According to HSE06+D3(BJ), MoLa₄SeS₂Te₈ in Cm (remark: doubtful) has a density of states within about 0.4 eV of the Fermi level of 0.256 states/eV per atom.

At the r2SCAN+D3(BJ) level, a neutral S-on-Se antisite (site 1 of 3) in TaW3S5Se3 in Cm (24-atom cell) shows a density of states within about 0.4 eV of the Fermi level of 0.237 states/eV per atom.

According to DFT-PBEsol, L10 NiFe in P4/mmm has a density of states within about 0.4 eV of the Fermi level of 0.834 states/eV per atom, a spin polarisation near the Fermi level of -20.13 % and a largest spin moment on one atom of 2.556 μB. When NiFe (alloy, Fm-3m) is measured, the ordered moment is 2.6 μB (for Fe, neutron diffuse scattering).

At the DFT-PBEsol level, TaRh in P4/nmm shows a density of states within about 0.4 eV of the Fermi level of 0.844 states/eV per atom.

At the DFT-r2SCAN level, vanadium(III) sulfide in P1̄ shows a density of states within about 0.4 eV of the Fermi level of 0.439 states/eV per atom, a spin polarisation near the Fermi level of 93.52 % and a largest spin moment on one atom of 1.961 μB.

According to DFT-r2SCAN, Li substituting for Si in ZrNi2Si2 in I4/mmm (1 in 10) has a density of states within about 0.4 eV of the Fermi level of 0.616 states/eV per atom.

According to DFT-HSE06, a neutral missing Al atom in AlCu₆Co in P4/mmm (supercell of 32 atoms) has a density of states within about 0.4 eV of the Fermi level of 0.242 states/eV per atom, a net spin moment of the cell of 0.000 μB and a largest spin moment on one atom of 2.015 μB.

According to DFT-PBEsol, Sb substituting for P (5-fold site) in La2Ir4CuP3 in P-4m2 (1 in 9) has a density of states within about 0.4 eV of the Fermi level of 0.438 states/eV per atom.

According to DFT-PBEsol, quadruple perovskite Mn₄Cu₃EuO₁₂ (remark: not the ground state) has a density of states within about 0.4 eV of the Fermi level of 0.578 states/eV per atom, a spin polarisation near the Fermi level of 62.18 % and a largest spin moment on one atom of 6.256 μB.

According to LAK, Nb₂Ta₂TiC₄ in Cm has a density of states within about 0.4 eV of the Fermi level of 0.382 states/eV per atom.

At the AM05 level, a neutral missing Ga atom in Ga₂PdHf₆ in P6̄2m (supercell of 27 atoms) shows a density of states within about 0.4 eV of the Fermi level of 0.958 states/eV per atom.

According to optB88-vdW, Ca replacing Y (next to 2 Al and 6 Zn) in AlZn₃Y₄ in Pmmm (1 out of 16) has a density of states within about 0.4 eV of the Fermi level of 0.799 states/eV per atom.

At the DFT-r2SCAN level, a neutral O interstitial in Ba2CuTeO6 in I4/mmm (30-atom cell) shows a density of states within about 0.4 eV of the Fermi level of 0.132 states/eV per atom, a spin polarisation near the Fermi level of -43.35 %, a net spin moment of the cell of 2.996 μB and a largest spin moment on one atom of 0.683 μB.

At the DFT-r2SCAN level, Sn replacing Ge in PtCaGe in P31m (1 out of 9) shows a density of states within about 0.4 eV of the Fermi level of 0.407 states/eV per atom.

At the optB88-vdW level, Au₂Sr₂Sb in P4/mbm shows a density of states within about 0.4 eV of the Fermi level of 0.450 states/eV per atom.

According to MS-B86bl, perovskite IrSrO₃ in Pnma has a density of states within about 0.4 eV of the Fermi level of 0.617 states/eV per atom.

At the DFT-r2SCAN level, Sn₆Cu₃AuCo₂ in P312 shows a density of states within about 0.4 eV of the Fermi level of 0.460 states/eV per atom.

According to DFT-r2SCAN, Zn replacing Mn in MnCrV₂ in P4/mmm (1 out of 8) has a density of states within about 0.4 eV of the Fermi level of 0.683 states/eV per atom.

According to r2SCAN+SOC, K replacing Sr (site 1 of 2) in CuSr₂O₂ClBr in I4mm (1 out of 10) has a density of states within about 0.4 eV of the Fermi level of 0.155 states/eV per atom.

According to DFT-HSE06, In₂ZnTi in P4/mmm has a density of states within about 0.4 eV of the Fermi level of 0.277 states/eV per atom, a shear modulus (Hill average) of 52.98 GPa, a Young's modulus (Hill average) of 133.5 GPa, an elastic constant C11 of 168.2 GPa, an elastic constant C12 of 53.49 GPa and an elastic constant C13 of 55.72 GPa.

According to HSE12s, Zn substituting for V in A15 V3Pd in Pm-3n (1 in 24) has a density of states within about 0.4 eV of the Fermi level of 0.740 states/eV per atom.

According to DFT-HSE06, N replacing O (2-fold site) in V₅Ba₅O₁₄ in P3̄m1 (1 out of 14) (remark: doubtful: the cell isn't fully relaxed) has a density of states within about 0.4 eV of the Fermi level of 0.003 states/eV per atom, a net spin moment of the cell of 6 μB and a largest spin moment on one atom of 2.214 μB.

At the HSE06+D3(BJ) level, I replacing Se (site 6 of 8) in Sn₂VTiSe₈ in P1 (1 out of 16) shows a density of states within about 0.4 eV of the Fermi level of 0.209 states/eV per atom, a spin polarisation near the Fermi level of 12.60 %, a net spin moment of the cell of 2.778 μB and a largest spin moment on one atom of 1.681 μB.

At the r2SCAN+rVV10 level, Te replacing Se in cobalt(II) selenide in P3̄m1 (1 out of 18) shows a density of states within about 0.4 eV of the Fermi level of 0.934 states/eV per atom.